Nd₃Ru₄Os₂P₆ (I4̄m2) was studied in r²SCAN, where its mass per unit volume equals 9.16 g cm⁻³, its E_hull (compound itself excluded from the hull) equals 19 meV/atom and its density of states at the Fermi energy equals 0.38 per eV per atom.
Within r²SCAN, Li₂WO₄ (C2) is found to have a mass per unit volume of 4.58 g cm⁻³, an E_hull (compound itself excluded from the hull) of 39 meV/atom and a cohesive energy Ec of 5.59 eV atom⁻¹.
Within r2SCAN+D4, hexagonal Sb₂Te is found to have a magnetization M of 0.00 μB per atom.
LiMnAs (P4/nmm) was studied in r2SCAN linear response, where its linear-response Curie–Weiss temperature ΘCW equals -3119 K.
Within r²SCAN, ScVB₄ (P6/mmm) is found to have a formation energy from the elements of -0.88 eV atom⁻¹.
MnFeO3 (Cc) was studied in r2SCAN+U, where its calculated minimum direct band gap equals 1.55 eV.
Ba2YInSe5 (Cmc21) was studied in GGA-PBE, where its formation energy from the elements equals -1.66 eV atom⁻¹.
KNaCaCl₄ (Imma) was studied in a learned potential, harmonic, on a structure that the potential relaxed and DFT didn't, where its lowest Γ-point optical phonon frequency from a machine-learned potential (negative if imaginary) equals 56 cm⁻¹, its ω_max(Γ) (MLIP, no LO-TO splitting) equals 269 cm⁻¹, its lowest vibrational wavenumber among modes that double the unit cell (machine-learned force field, negative when imaginary) equals -18 cm⁻¹, its MLIP minimum phonon frequency ω_min (negative if imaginary, otherwise 0) equals -18 cm⁻¹ and its maximum phonon frequency (machine-learning potential) equals 306 cm⁻¹.
Within r²SCAN, L12 CoNi₃ is found to have an atomic volume of 10.6 Å³/atom.
Within rev-vdW-DF2, AuTeBr₇ (P1) is found to have a formation energy from the elements of -0.24 eV atom⁻¹.
Within r2SCAN+rVV10, NiCrO₄ (Cmcm) is found to have a formation energy from the elements of -1.69 eV atom⁻¹.
Tl3MoCl5 (Pc) was studied in r2SCAN+U+rVV10, where its site magnetic moment (max.) equals 2.75 μ_B, its μ_0M_s equals 0.00 T and its energy of the lowest non-ferromagnetic order relative to the ferromagnetic state equals -24 meV per magnetic atom.
Within r²SCAN, berlinite (AlPO₄) is found to have a mass per unit volume of 2.61 g cm⁻³, an E_hull (compound itself excluded from the hull) of -81 meV/atom and a cohesive energy Ec of 5.92 eV atom⁻¹. Experimentally, it has a density of 2.57 g/cm³ (berlinite).
Within r²SCAN, V5Be2B4 (Immm) (no spin) is found to have a mass per unit volume of 5.13 g cm⁻³, a cohesive energy Ec of 5.68 eV atom⁻¹ and a density of states at the Fermi energy of 0.472 per eV per atom.
Within GGA-PBE, Ti6BiSb (P-4m2) (no spin) is found to have a formation energy from the elements of -0.25 eV atom⁻¹.
GaAl3Te6 (P1) was studied in r²SCAN, where its mass per unit volume equals 4.69 g cm⁻³, its E_hull (compound itself excluded from the hull) equals 10 meV/atom and its cohesive energy Ec equals 3.24 eV atom⁻¹.
NaBF4 (P6222) was studied in r²SCAN, where its mass per unit volume equals 2.23 g cm⁻³, its E_hull (compound itself excluded from the hull) equals 10 meV/atom and its cohesive energy Ec equals 4.97 eV atom⁻¹. When NaBF4 (orthorhombic, Cmcm) is measured, the density is 2.47 g/cm³ (293 K).
Within r²SCAN, LuAgIn (P6̄2m) (no spin) is found to have a calculated band gap of 0.00 eV.
Ba₄Fe₂S₄I₅ (I4/m) was studied in HSE, where its calculated band gap equals 2.43 eV.
Cs₃AgF₄ (Pm3̄m) was studied in HSE, where its calculated band gap equals 4.06 eV.
MoN (R3̄m) was studied in r²SCAN, where its atomic volume equals 10.0 Å³/atom. Measurements on MoN (P63mc) find a volume of 10.01 Å³/atom (diffraction).
Zn₂AlGe₂As₅ (C2) was studied in r²SCAN, where its magnetization M equals 0.00 μB per atom.
TlTe2 (Pmmm) was studied in r2SCAN+rVV10, where its mass per unit volume equals 7.53 g cm⁻³, its E_hull (compound itself excluded from the hull) equals 37 meV/atom, its cohesive energy Ec equals 2.60 eV atom⁻¹ and its density of states at the Fermi energy equals 0.22 per eV per atom.
La₅Pb₃Sb (P6₃/mcm) was studied in r²SCAN, where its magnetization M equals 0.00 μB per atom.